compound	symmetry	case	method	result	measured
alpha-zinc diphosphide	-	-	G0W0@HSE06	minimum direct G0W0 band gap (HSE06 starting point) 2.58 eV; minimum direct gap minus fundamental gap (G0W0 on HSE06) 0.14 eV	smallest direct gap 2.46 eV (optical spectra)
ordered Ba0.5Ca0.5Te2	P4/nbm, No. 125	-	r2SCAN+rVV10	atomic volume 35 Å3/atom	-
La3Ni2Ge2 (lanthanum nickel germanide)	Pbcm, No. 57	(001) slab, spin-restricted	PBEsol	surface energy σ 1.0 J/m^2	-
Rb2KCO3F	C2, No. 5	-	HSE06	calculated lowest direct bandgap 5.53 eV	-